NbOCl2 (C2, #5) by vdW-DF-cx → ΔE_f -1.96 eV atom⁻¹; vs experimental value: formation enthalpy -2.005 eV/atom (298 K)
ZnThTeO6 (P312, #149) by r2SCAN with spin-orbit coupling → r2SCAN spin splitting at the valence band maximum 74 meV, conduction-band-edge spin splitting calculated with r²SCAN 1 meV, Rashba coupling strength α_R at the bottom of the conduction band in r2SCAN 0.09 eV Å, single-axis share of the spin texture at the conduction band minimum in r²SCAN 56 %, r2SCAN overall share of conduction-band-edge spins along a single axis 56 %
4H-PbI2 by r2SCAN+rVV10 (remark: without LO-TO splitting) → maximum zone-center phonon frequency (no LO-TO splitting) 127 cm^-1; vs experimental value: PbI2 (layered hexagonal, P-3m1): highest zone-centre phonon 94.1 cm⁻¹ (film, 300 K, Raman)
AgNO3·H2O (C2, #5) by HSE → calculated band gap 3.37 eV
Bi2CdS4 (C2/m, #12) by HSE → calculated smallest direct gap 2.23 eV
YAg3Zn2 (P6/mmm, #191) by r²SCAN → maximum phonon frequency ω_max at the Gamma point (no NAC) 223 cm^-1, lowest optical phonon frequency 28 cm^-1, frequency of Y vibrating in phase with its periodic images 82 cm^-1
Ge2Te3I4 (R-3m, #166) by r2SCAN+D4 (remark: or more) → largest principal value of the conduction-band effective mass tensor 50 m₀, hole effective mass in the heaviest direction 50 m₀
HfO (P-62m, #189) by r²SCAN → ΔE_f -2.79 eV atom⁻¹